crystal  space group  case  method  result  experiment
LiSn3  I4/mmm  (100) surface  r²SCAN+rVV10  vacuum work function 4.02 eV  -
LaSiBr  P-3m1, no. 164  -  r²SCAN+D4  formation energy per atom -1.50 eV per atom  -
BiZn16S15  I-43m, no. 217  no spin  r²SCAN  D_calc 4.47 g/cm^3; E_coh 3.04 eV per atom; density of states at the Fermi level 0.38 per eV per atom  -
inverse perovskite Ba3PbO  Pm-3m, no. 221  -  HSE  Eg (HSE06) 0.00 eV  -
CeMg2Ge2  P4/mmm, no. 123  -  r²SCAN  V/N 21.8 Å^3/atom  -
aluminium nitride (AlN)  -  -  r²SCAN  V/N 10.4 Å^3/atom  volume 10.43 Å³/atom (diffraction)
Pa3Al  I4/mmm, no. 139  -  r²SCAN+rVV10  B0 102 GPa  -
monoclinic gallia  -  N incorporated on the O sublattice  r²SCAN, against HSE06's band edges  trap depth of the deepest defect level, relative to the nearest band edge 1.74 eV; donor depth below Ec 3.04 eV; dopant acceptor level above the VBM 1.74 eV  -